* HoScB4 (space group Pmmm): DFT (r2SCAN) volume 11.0 Å³ per atom
* LuYIr₂ (space group Fm3̄m): DFT (PBEsol) volume 18.8 Å³ per atom
* Rb4BaBi2 (space group R3m): DFT (r2SCAN) volume 48.3 Å³ per atom
* NaBe₂(BO₃)F₂ (space group Cc): r2SCAN+rVV10 volume 13.0 Å³ per atom; vs measured: NaBe2(BO3)F2 (C2): volume = 10.66 Å³/atom (diffraction)